Calculated properties

LDA+U predicts that MgPbTi2O6 (space group I4mm) (remark: doubtful: it relaxed to a cell whose proportions differ from the given one's by over 8%) has an electron band mass of 0.83 m_e. In the lab, CuAl2 (θ, I4/mcm) shows a formation enthalpy of -40.2 kJ/mol. PET-MAD-S 1.6 (machine-learned potential) predicts that monoclinic CuAl₂ (space group C2/m, monoclinic) has a ΔHf of -0.07 eV/atom. As measured, undoped MgTiO3 (R-3) has a band gap of 3.7 eV (298 K). B3LYP gives a neutral Mg interstitial in MgTiO3 (space group P-1) (30-atom cell) a calculated widest DOS gap near the Fermi level EF of 4.472 eV and a calculated electronic gap between occupied and empty levels of 0.829 eV. PET-OMat-S (machine-learned potential) predicts that SnGe (space group Pmma) has a V/N of 30.1 Å3/atom. DFT-PBEsol predicts that neutral interstitial Ge (Geᵢ) in trigonal ordered Ge₀.₂₅Si₀.₇₅ (space group P3m1, trigonal) (cell size N_atoms = 36) has a M_tot per cell of 0.002 μB and a largest atomic spin magnetic moment of 0.000 μB. PET-OMat-S (machine-learned potential) predicts that a neutral N vacancy (V_N) (site 2 of 2) in monoclinic Ge₄N₄OS (space group Cm, monoclinic) (pure-element reservoirs, 30-atom supercell) has an E_f of 2.42 eV. DFT-PBE gives a (11-20) film of ordered Hf₀.₅Zr₀.₅ (around 10 Å in thickness) (remark: doubtful) an average DOS within approximately ±0.2 eV of the Fermi level of 0.890 states/eV per atom. DFT-PBE gives trigonal ordered Ge₀.₄Si₀.₆C (space group P3m1, trigonal) a unit-cell parameter a of 3.165 Å and a cell parameter along the c axis of 12.96 Å. DFT-PBEsol gives Bi substituting for Sn (next to 4 Sn) in Sn2GeSi (space group P3m1) (25% Bi) an average DOS within approximately ±0.4 eV of the Fermi level of 0.361 states/eV per atom. DFT-r2SCAN gives the (010) surface of FeNiB (space group Ima2) (7.5 Å film) a net magnetic moment μ of 0.92 μB/atom. DFT-PBE predicts that Ag substituting for Ru in LaRu2Si2 (space group I4/mmm) (1 in 10) has a unit-cell parameter a of 4.222 Å, a cell parameter along the c axis of 10.12 Å, a mean dopant–neighbour distance over the 4 closest atoms of 2.545 Å and a lattice volume change on a per-atom basis of 0.534 %. PBE+D3(BJ) gives Bi replacing Se (Bi_Se) (next to 3 In) in trigonal ordered In₀.₅Ga₀.₅Se₀.₅Te₀.₅ (space group P3m1, trigonal) (1 of 8 replaced) a unit-cell parameter a of 4.067 Å, a cell parameter along the c axis of 16.91 Å, a mean dopant–neighbour distance over the 3 closest atoms of 2.878 Å and a lattice volume change on a per-atom basis of 0.959 %. AM05 gives the tetragonal silicon(IV) selenide(110) surface (space group I4̄2d, tetragonal) (t_film = 12.1 Å) (remark: doubtful: it includes the strain energy of another functional's geometry) a surface energy γ of 0.46 J m⁻². DFT-PBE gives the MgZn2-type Al₂Hf(101̄0) surface (t_film = 13.6 Å) a ⟨dNN⟩ of 2.736 Å, an extent of the slab's atomic coordinates along the surface normal of 12.63 Å and a minimum distance between any two atoms of 2.477 Å. DFT-r2SCAN predicts that the monoclinic ordered GeSe₀.₅Te₀.₅(010) surface (space group Cm, monoclinic) (t_film = 12.1 Å) has a surface energy γ of 0.31 J m⁻². Measurements on bulk ZnO (wurtzite, P63mc) find a band gap of 3.37 eV (bulk). HSE06@PBE gives the (001) surface of rock-salt ZnO (space group Fm-3m) (6.5 Å film) a calculated direct gap Eg,dir of 3.483 eV. DFT-PBE gives monoclinic Si₉C₈N (space group Cm, monoclinic) (middle dopant–dopant configuration) (remark: doubtful: it includes the strain energy of another functional's geometry) a pair binding energy (negative = bound) of 0.086 eV. DFT-PBEsol predicts that neutral interstitial Ge (Geᵢ) in cubic trigermanium tetranitride (space group I4̄3d, cubic) (supercell size: 28 atoms, chemical potential limit: N-rich) has an E_f of 7.56 eV. DFT-PBEsol predicts that the cubic europous oxide(110) surface (space group Fm3̄m, cubic) (t_film = 8.8 Å) (remark: doubtful) has an average DOS within approximately ±0.2 eV of the Fermi level of 0.849 states/eV per atom and a degree of spin polarisation around EF of 92.68 %. PBE+D3(BJ) predicts that the orthorhombic Si₂CGe(100) surface (space group Pmn2₁, orthorhombic) (t_film = 4.9 Å) (remark: doubtful: it includes the strain energy of another functional's geometry) has a surface energy γ of 1.23 J m⁻². DFT-PBEsol gives the (100) surface of ZrTiN (space group Cmmm) (3.5 Å film) an average DOS within approximately ±0.2 eV of the Fermi level of 0.756 states/eV per atom. PBE+D3(BJ) gives the monoclinic ordered Mg₀.₆Zn₀.₄O(100) surface (space group C2/m, monoclinic) (t_film = 8.7 Å) a work function of 5.25 eV. In the lab, bulk Sb2SeTe2 (R-3m) shows a band gap of 0.34 eV (296 K, optical transmission). HSEsol predicts that the (010) surface of Sb2SeTe2 (space group Cm) (8.4 Å film) has a calculated direct gap Eg,dir of 1.551 eV. DFT-PBEsol predicts that a neutral N vacancy (V_N) (site 1 of 3) in trigonal Nb₂Ta₂CN₃ (space group P3m1, trigonal) (pure-element reservoirs, 32-atom supercell) (remark: doubtful: it includes the strain energy of another functional's geometry) has an E_f of 3.24 eV.